DFT results

We ran PBE+D3(BJ) on TaWSSe<sub>3</sub> (P3m1) and found that its a is 3.319 angstrom and its cell parameter along the c axis is 12.54 angstrom.

We ran PBEsol on Sn substituting for Ti (Sn<sub>Ti</sub>) in TiMoN<sub>2</sub> (P-3m1) (substituted fraction x = 1/9) and found that its a is 2.850 angstrom, its cell parameter along the c axis is 5.564 angstrom, its mean dopant–neighbour distance over the 6 closest atoms is 2.211 angstrom and its atomic volume change ΔΩ/Ω<sub>0</sub> is 1.797 %.

We ran PBEsol on Au substituting for Pt (Au<sub>Pt</sub>) (next to 2 Ag, 4 Al, 4 Cu and 2 Pt) in Pt<sub>5</sub>AgCu<sub>3</sub>Al<sub>3</sub> (P2/m) (20% Au doping) and found that its a is 5.571 angstrom, its lattice parameter b is 3.627 angstrom, its cell parameter along the c axis is 8.769 angstrom, its mean dopant–neighbour distance over the 12 closest atoms is 2.747 angstrom and its atomic volume change ΔΩ/Ω<sub>0</sub> is 1.669 %.

We ran PBEsol on Ti5VC6 (C2/m) and found that its a is 5.220 angstrom, its lattice parameter b is 9.043 angstrom, its cell parameter along the c axis is 5.221 angstrom, its mass density is 5.179 g cm⁻³, its average nearest-neighbor distance ⟨d<sub>NN</sub>⟩ is 2.115 angstrom and its ∠(a, c) of the conventional cell is 109.5 deg.

Measurements on BPS4 (I222) find a = 5.25, b = 5.6, c = 9.04 Å (diffraction, on the paper's own axes). We ran rev-vdW-DF2 on BPS<sub>4</sub> (I222) (with +2.4% equibiaxial strain applied parallel to (001)) and found that its a is 5.394 angstrom and its lattice parameter b is 5.733 angstrom.

When Cu substituting for Mg (Cu<sub>Mg</sub>) in MgGa<sub>2</sub>O<sub>4</sub> (I4<sub>1</sub>/amd) (substituted fraction x = 1/4) is calculated with PBE, the a is 5.986 angstrom, the cell parameter along the c axis is 8.442 angstrom, the mean dopant–neighbour distance over the 4 closest atoms is 2.000 angstrom and the atomic volume change ΔΩ/Ω<sub>0</sub> is 0.041 %.

We ran r2SCAN on C substituting for N (next to 4 Ga) in Ga5AlN3P3 (P3m1) (1 in 12) and found that its a is 3.486 angstrom, its cell parameter along the c axis is 17.47 angstrom, its mean dopant–neighbour distance over the 4 closest atoms is 2.022 angstrom and its atomic volume change ΔΩ/Ω<sub>0</sub> is -0.296 %.

When Ge substituting for Si (Ge<sub>Si</sub>) in ZnSiPAs (Cc) (substituted fraction x = 1/8) is calculated with PBEsol, the a is 7.755 angstrom, the lattice parameter b is 7.763 angstrom, the cell parameter along the c axis is 6.580 angstrom, the mean dopant–neighbour distance over the 4 closest atoms is 2.379 angstrom and the atomic volume change ΔΩ/Ω<sub>0</sub> is 0.618 %.

When Pt<sub>3</sub>S<sub>2</sub>Se<sub>4</sub> (C2/m) is calculated with PBE+D3(BJ), the a is 19.25 angstrom, the lattice parameter b is 3.709 angstrom, the cell parameter along the c axis is 4.790 angstrom, the mass density is 9.375 g cm⁻³, the average nearest-neighbor distance ⟨d<sub>NN</sub>⟩ is 2.462 angstrom and the ∠(a, c) of the conventional cell is 90.08 deg.

When Ga4AlAs5 (I-4) is calculated with PBEsol, the a is 8.995 angstrom, the cell parameter along the c axis is 5.689 angstrom, the mass density is 4.910 g cm⁻³, the average nearest-neighbor distance ⟨d<sub>NN</sub>⟩ is 2.462 angstrom and the average distance from Al to its 4 nearest neighbors is 2.459 angstrom.

We ran rev-vdW-DF2 on SnGeSe<sub>2</sub> (Pmn2<sub>1</sub>) and found that its a is 4.030 angstrom, its lattice parameter b is 11.27 angstrom, its cell parameter along the c axis is 4.462 angstrom, its mass density is 5.724 g cm⁻³, its average nearest-neighbor distance ⟨d<sub>NN</sub>⟩ is 2.688 angstrom and its average distance from Se to its 3 nearest neighbors is 2.710 angstrom.

We ran PBE+D3(BJ) on As substituting for Se (As<sub>Se</sub>) (site 1 of 6) in TiSnPtSe<sub>6</sub> (P3m1) (substituted fraction x = 1/24) and found that its a is 3.717 angstrom, its cell parameter along the c axis is 16.54 angstrom, its mean dopant–neighbour distance over the 3 closest atoms is 2.667 angstrom and its atomic volume change ΔΩ/Ω<sub>0</sub> is -1.055 %.

We ran rev-vdW-DF2 on Bi substituting for Te (Bi<sub>Te</sub>) (next to 2 Mo and 1 V) in Mo<sub>3</sub>VS<sub>2</sub>Te<sub>6</sub> (Pmm2) (16.7% Bi doping) and found that its a is 3.383 angstrom, its lattice parameter b is 14.20 angstrom, its cell parameter along the c axis is 5.911 angstrom, its mean dopant–neighbour distance over the 3 closest atoms is 2.904 angstrom and its atomic volume change ΔΩ/Ω<sub>0</sub> is 0.679 %.

We ran PBEsol on Ga substituting for Mg (Ga<sub>Mg</sub>) (site 1 of 2) in Mg<sub>2</sub>SnGeO<sub>6</sub> (R3) (substituted fraction x = 1/8) and found that its a is 5.141 angstrom, its cell parameter along the c axis is 13.77 angstrom, its mean dopant–neighbour distance over the 6 closest atoms is 2.017 angstrom and its atomic volume change ΔΩ/Ω<sub>0</sub> is 1.335 %.

We ran rev-vdW-DF2 on I substituting for Te (I<sub>Te</sub>) (site 2 of 3) in W<sub>2</sub>SeTe<sub>3</sub> (P3m1) (substituted fraction x = 1/12) and found that its a is 3.477 angstrom, its cell parameter along the c axis is 13.84 angstrom, its mean dopant–neighbour distance over the 3 closest atoms is 2.800 angstrom and its atomic volume change ΔΩ/Ω<sub>0</sub> is -0.088 %.

Experimentally, Sr2Cu6P5 (I4/mmm) has a = 4.116, c = 24.649 Å (293 K, powder X-ray diffraction). When Sr<sub>2</sub>Cu<sub>6</sub>P<sub>5</sub> (I4/mmm) is calculated with PBE, the a is 4.113 angstrom, the cell parameter along the c axis is 24.76 angstrom, the mass density is 5.641 g cm⁻³, the average nearest-neighbor distance ⟨d<sub>NN</sub>⟩ is 2.504 angstrom and the shortest nearest-neighbor distance is 2.340 angstrom.

When Fe substituting for Pd in LiPd2Sn (Fm-3m) (1 in 16) is calculated with r2SCAN, the a is 6.287 angstrom, the mean dopant–neighbour distance over the 8 closest atoms is 2.692 angstrom and the atomic volume change ΔΩ/Ω<sub>0</sub> is -0.400 %.

When C substituting for As (site 3 of 3) in Al5PAs3Sb (R3m) (1 in 12) is calculated with PBE, the a is 4.022 angstrom, the cell parameter along the c axis is 50.01 angstrom, the mean dopant–neighbour distance over the 4 closest atoms is 2.044 angstrom and the atomic volume change ΔΩ/Ω<sub>0</sub> is -3.648 %.

We ran PBE on Se substituting for I in Ba2OI2 (Ibam) (25% Se) and found that its a is 7.710 angstrom, its lattice parameter b is 13.79 angstrom, its cell parameter along the c axis is 6.774 angstrom, its mean dopant–neighbour distance over the 10 closest atoms is 3.802 angstrom and its atomic volume change ΔΩ/Ω<sub>0</sub> is -3.086 %.

We ran PBEsol on Zn substituting for Cd (Zn<sub>Cd</sub>) in zinc-blende CdSe (substituted fraction x = 1/16) and found that its a is 6.045 angstrom, its mean dopant–neighbour distance over the 4 closest atoms is 2.462 angstrom and its atomic volume change ΔΩ/Ω<sub>0</sub> is -1.382 %.

When WMoO<sub>6</sub> (P4cc) is calculated with r2SCAN, the a is 5.180 angstrom and the cell parameter along the c axis is 8.082 angstrom.

When TlAlPAs (Pmm2) is calculated with PBE, the a is 4.139 angstrom, the lattice parameter b is 4.187 angstrom and the cell parameter along the c axis is 5.947 angstrom.

When HfNb<sub>3</sub>Al<sub>2</sub>C<sub>2</sub> (P3m1) is calculated with PBE, the a is 3.147 angstrom and the cell parameter along the c axis is 14.09 angstrom.

We ran PBE+D3(BJ) on Ga4TeSeS2 (P3m1) and found that its a is 3.781 angstrom and its cell parameter along the c axis is 15.74 angstrom.

We ran r2SCAN on WMoIrCo5 (Amm2) and found that its a is 4.173 angstrom, its lattice parameter b is 5.193 angstrom, its cell parameter along the c axis is 8.898 angstrom, its mass density is 13.20 g cm⁻³, its average nearest-neighbor distance ⟨d<sub>NN</sub>⟩ is 2.512 angstrom and its average distance from Co to its 12 nearest neighbors is 2.569 angstrom.

We ran PBE on RuCoSi2 (P4/mmm) and found that its a is 2.903 angstrom, its cell parameter along the c axis is 5.572 angstrom, its mass density is 7.643 g cm⁻³, its average nearest-neighbor distance ⟨d<sub>NN</sub>⟩ is 2.457 angstrom and its shortest nearest-neighbor distance is 2.431 angstrom.

When In3Al2P3As2 (Cm) is calculated with r2SCAN, the a is 13.60 angstrom, the lattice parameter b is 4.103 angstrom and the cell parameter along the c axis is 10.05 angstrom.

We ran PBEsol on Ga<sub>3</sub>AlAs<sub>4</sub> (Cm) and found that its a is 13.20 angstrom, its lattice parameter b is 8.030 angstrom and its cell parameter along the c axis is 9.578 angstrom.

We ran r2SCAN+D3(BJ) on P substituting for O (P<sub>O</sub>) in tetragonal SnO (substituted fraction x = 1/16) and found that its a is 3.847 angstrom, its cell parameter along the c axis is 4.764 angstrom, its mean dopant–neighbour distance over the 4 closest atoms is 2.485 angstrom and its atomic volume change ΔΩ/Ω<sub>0</sub> is 2.360 %.

In experiments on ZrMo2 (Fd-3m), a = 7.587 Å (MgCu2 type (C15)). We ran r2SCAN on C15 ZrMo2 (Fd-3m) and found that its a is 7.597 angstrom.

When Cd<sub>2</sub>SSe (P3m1) is calculated with PBE, the a is 4.287 angstrom and the cell parameter along the c axis is 6.999 angstrom.

We ran r2SCAN on ThRu<sub>2</sub>Ge<sub>2</sub> (I4/mmm) and found that its a is 4.286 angstrom and its cell parameter along the c axis is 9.924 angstrom.